{"compound": "CsKHfO3", "space_group": "Cmcm", "method": "HSE06", "theoretical Eg^dir [eV]": 5.15, "theoretical band-gap energy (incl. SOC) [eV]": 5.11, "theoretical direct band gap with SOC [eV]": 5.14}
{"compound": "boron trisulfide", "space_group": "P21/c", "experimental value": "B2S3 (phase not stated): band gap = 3.7 eV", "method": "HSE06", "theoretical Eg^dir [eV]": 3.28, "theoretical band-gap energy (incl. SOC) [eV]": 2.87}
{"compound": "Cs3RbTe2", "space_group": "P-4m2", "method": "HSE06", "theoretical Eg^dir [eV]": 2.63, "theoretical band-gap energy (incl. SOC) [eV]": 2.42, "theoretical direct band gap with SOC [eV]": 2.44}
{"compound": "Y3In5S12", "space_group": "P21/m", "method": "HSE06", "theoretical Eg^dir [eV]": 2.54, "theoretical band-gap energy (incl. SOC) [eV]": 2.44}
{"compound": "delafossite-type CuNbN2", "experimental value": "optical gap = 1.3 eV (optical absorption onset)", "method": "HSE06", "theoretical Eg^dir [eV]": 1.46, "theoretical band-gap energy (incl. SOC) [eV]": 1.12}
{"compound": "K2Pt(IO3)6", "space_group": "R-3", "method": "HSE06", "theoretical Eg^dir [eV]": 4.08, "theoretical band-gap energy (incl. SOC) [eV]": 3.93, "theoretical direct band gap with SOC [eV]": 4.04}
{"compound": "C18H24CuN12O10V2", "space_group": "P-1", "method": "HSE06", "theoretical Eg^dir [eV]": 4.27}
{"compound": "K3AgMgCl6", "space_group": "R-3m", "method": "HSE06", "theoretical Eg^dir [eV]": 4.91, "theoretical band-gap energy (incl. SOC) [eV]": 4.84}
{"compound": "LaAgBr4", "space_group": "C2/m", "method": "HSE06", "theoretical Eg^dir [eV]": 3.44, "theoretical band-gap energy (incl. SOC) [eV]": 3.43}
{"compound": "C11H13NO3S", "space_group": "P-1", "method": "HSE06", "theoretical Eg^dir [eV]": 3.59, "theoretical band-gap energy (incl. SOC) [eV]": 3.59}
{"compound": "AcWO4", "space_group": "C2/c", "method": "HSE06", "theoretical Eg^dir [eV]": 1.55}
{"compound": "CaGa4O7", "space_group": "C2/c", "method": "GW (G0W0 from r2SCAN)", "theoretical Eg^dir [eV]": 5.33, "quasiparticle weight at the valence band maximum": 0.77, "Z factor at the conduction band edge": 0.85, "theoretical band-gap energy (incl. SOC) [eV]": 5.31, "theoretical direct band gap with SOC [eV]": 5.33}